Computed values

Experimentally, NaTaCl6 (P21/c) has a volume of 26.33 Å³/atom (diffraction). According to DFT-r2SCAN, NaTaCl6 (P312) has a volume of 26.8 Å³ per atom. According to DFT-r2SCAN, cubic EuPd3B (Pm-3m, No. 221) has a calculated band gap of 0.00 eV. At the r2SCAN+U level, quadruple perovskite CaCu3Mn4O12 (Im-3) shows a formation energy of -1.73 eV per atom. At the DFT-r2SCAN level, orthorhombic SrVO3Cl (Pnma, No. 62) shows a volume of 15.4 Å³ per atom. According to r2SCAN+rVV10, Ag2SiP2 (I-42d) has a volume of 18.1 Å³ per atom. According to r2SCAN+U, tetragonal Ba2VO4 (I4/mmm, No. 139) has a magnetic moment of 0.00 μB per atom. According to DFT-HSE06, orthorhombic CsPaS3 (Cmcm, No. 63) has a calculated band gap of 2.54 eV. According to DFT-HSE06, monoclinic Ra2ThO4 (P21/c, No. 14) has a volume of 20.9 Å³ per atom.